Calculated properties

With r2SCAN, we obtain for rock-salt TaC (-2.4% biaxial strain in the (001) plane) a mean atomic volume of 11 Å³/atom. Experiment gives unstrained TaC (Fm-3m) a volume of 11.04 Å³/atom (diffraction).
With PET-OMat-S+D3(BJ) (machine-learned potential), we obtain for InGaAlN3 (No. 8) a Voigt–Reuss–Hill shear modulus of 88.44 GPa and a Young's modulus (Voigt–Reuss–Hill average) of 224.6 GPa.